Simulation summary

the α-sodium aluminate (11-20) surface (space group R-3m, rhombohedral) (4.3 Å film) was studied in r2SCAN meta-GGA, where its ionization energy equals 4.92 eV. A thin film exposing the (100) face of AlCuCo (about 7 Å thick, with Ti for the outermost Al) was studied in DFT (PBE), where its work function equals 3.99 eV. Within PBEsol+D3(BJ), purple plague (AuAl$_{2}$) is found to have a density of states within about 0.4 eV of the Fermi energy of 0.302 states/eV per atom. SnGeSeTe (space group P2$_{1}$/m, monoclinic) was studied in rev-vdW-DF2, where its heat of formation equals -0.22 eV atom⁻¹. Within DFT (PBEsol), NiCoFe$_{2}$ (space group P4/mmm, tetragonal) is found to have a mean atomic volume of 11.0 Å^3/atom. IrTaSi$_{2}$ (space group Pmn2$_{1}$, orthorhombic) was studied in PET-MAD-S 1.6 (machine-learned potential), where its heat of formation equals -0.41 eV atom⁻¹. A two-dimensional structure of InSb$_{3}$Te$_{6}$ (space group Cm, monoclinic) (1 layer) was studied in PET-MAD-S 1.6 (machine-learned potential) (remark: doubtful: it includes the strain energy of another functional's geometry), where its heat of formation equals -0.20 eV atom⁻¹. Within HSE06@PBE, the chalcopyrite SnMgAs$_{2}$ (110) surface (6.5 Å film) is found to have an electron affinity (EA) of 4.44 eV. Within PET-OMat-S (machine-learned potential), Sb$_{4}$SeTe$_{5}$ (space group C2/m, monoclinic) (remark: doubtful: it relaxed to a cell whose proportions differ from the given one's by over 8%) is found to have a Voigt–Reuss–Hill shear modulus of 11.47 GPa, a Hill-averaged Young's modulus of 28.05 GPa, a Poisson's ratio (Hill) of 0.223, a polycrystalline longitudinal elastic wave velocity v$_{l}$ of 2.375 km/s, a polycrystalline transverse sound velocity of 1.418 km/s and a θ$_{D}$ from elastic constants of 142.8 K. A (11-20) slab of CdGeP$_{2}$ (cadmium germanium phosphide) (space group R3m, rhombohedral) (6.0 Å film) was studied in DFT (PBEsol), where its work function equals 5.21 eV. Within DFT-LDA, the Ga$_{3}$PAsSb (11-20) surface (space group P3m1, trigonal) (8.0 Å film) is found to have a surface energy per unit area of 0.68 J/m2. Within PET-OMAD-S (machine-learned potential), NbW2S5Se (space group Cm) (remark: doubtful: it includes the strain energy of another functional's geometry) is found to have a heat of formation of -0.95 eV atom⁻¹. MoWSi$_{4}$ (space group Cmmm, orthorhombic) was studied in DFT (PBE), where its K$_{0}$ equals 210 GPa. Within EAM (force field), AgTi (space group P4/nmm, tetragonal) is found to have a mean atomic volume of 17.7 Å^3/atom. As measured, AgTi (P4/mmm) has a volume of 17.17 Å³/atom (diffraction). A two-dimensional structure of ReMoS$_{3}$Se (space group Pm, monoclinic) (2 layers) was studied in rVV10 (remark: doubtful), where its work function equals 4.40 eV. Within DFT-LDA, MoWSe$_{4}$ (space group Pmmn, orthorhombic) is found to have a calculated VBM–CBM gap of 0.85 eV. As measured, Mo0.5W0.5Se2 (monolayer, P63/mmc) has an optical gap of 1.65 eV (monolayer, 12 K, photoluminescence). Within DFT (PBEsol), a neutral Si vacancy in ZrSiTe (space group P4/nmm) (24-atom cell, from the pure elements) is found to have an E$_{f}$ of 2.56 eV. Within DFT-LDA, PbTaS$_{2}$ (space group P-6m2, hexagonal) is found to have a cell length a of 3.301 Å, a c-axis lattice parameter of 8.837 Å, a density ρ of 9.003 g cm⁻³, a mean nearest-neighbor separation of 2.557 Å and a mean nearest-neighbour (NN) distance of sulfur for a coordination number of 3 of 2.450 Å. Fe2P-type Pt$_{2}$Ge was studied in DFT (PBE), where its mean atomic volume equals 15.8 Å^3/atom. the cubic cadmium sulfide (110) surface (space group F-43m, cubic) (14.4 Å film) was studied in DFT (PBEsol), where its mean nearest-neighbor separation equals 2.493 Å, its vertical distance between the film's topmost and bottommost nuclei equals 12.71 Å and its min. internuclear distance equals 2.451 Å. NaBeAs (space group P63/mmc) was studied in BLYP, where its mean atomic volume equals 19.8 Å^3/atom. In the lab, it shows a volume of 18.85 Å³/atom (diffraction). Within HSEsol, the B1 magnesium oxide (110) surface (11.9 Å film) is found to have a calculated smallest valence-to-conduction band gap at the same k-point of 3.541 eV. Experiment gives bulk MgO (rock salt, Fm-3m) a band gap of 7.83 eV. Within PET-OMat-S (machine-learned potential), the NiFeB (110) surface (space group Fmmm, orthorhombic) (7.1 Å film) is found to have a surface energy per unit area of 2.35 J/m2. HfWS$_{2}$Te$_{2}$ (space group P3m1, trigonal) was studied in rVV10, where its density of states within about 0.4 eV of the Fermi energy equals 0.433 states/eV per atom.